DFT results

Crystal & Symmetry & System & Method & Result & measured \\
\hline
tetragonal Ba$_{4}$MgSn & P4/mmm & - & HSE06 & DOS near E$_{F}$ (about ±0.2 eV) 0.573 states/eV per atom & - \\
B2NP & P3m1 & +1% biaxial strain in the (10-10) plane & N12 & volume 8.6 Å^3/atom & - \\
monoclinic BaPbHf$_{2}$O$_{6}$ & Cm & - & HISS & calculated band-gap energy 4.59 eV & - \\
monoclinic Cd$_{2}$Sn$_{2}$As$_{3}$Sb & C2 & - & HSE06 & calculated band-gap energy 0.18 eV & - \\
cubic Cu$_{3}$RhAl$_{4}$ & Im$\bar{3}$m & - & HISS & calculated band-gap energy 0.00 eV & - \\
tetragonal Pb$_{4}$CdS$_{5}$ & I4 & - & HSE06 & volume 25.6 Å^3/atom & - \\
tetragonal calcium tungsten oxide & I4$_{1}$/a & - & r²SCAN & Hill shear modulus 38.00 GPa; polycrystalline Young's modulus (Hill) 99.22 GPa; stiffness matrix element C11 152.3 GPa; stiffness matrix element C12 68.44 GPa; stiffness matrix element C13 48.04 GPa; stiffness matrix element C33 135.7 GPa & shear modulus = 37.23 GPa (tetragonal, 293 K, Hill average of single-crystal elastic constants), Young's modulus = 96 GPa, C11 = 141 GPa (scheelite, single crystal, 298 K), C12 = 63.501 GPa (single crystal), C13 = 39.2 GPa (tetragonal, single crystal, 298 K), C33 = 132.4 GPa (1.5 K, ultrasound velocities) \\
tetragonal Na$_{2}$CuPS$_{4}$ & I$\bar{4}$ & - & PBEsol & effective mass of electrons 0.31 m0 & - \\
AgGeNO & Pmc21 & - & PBEsol & volume 14.8 Å^3/atom & - \\
trigonal Zr$_{3}$S$_{2}$Se$_{3}$Te & P3m1 & - & LDA & DOS near E$_{F}$ (about ±0.2 eV) 0.195 states/eV per atom & - \\
rhombohedral Ga$_{2}$AlB$_{2}$P$_{5}$ & R3m & - & r2SCAN0+SOC & calculated band-gap energy 2.19 eV & - \\
rhombohedral Ca$_{2}$HgZnS$_{4}$ & R3m & - & vdW-DF2 & calculated lowest direct bandgap 1.014 eV & - \\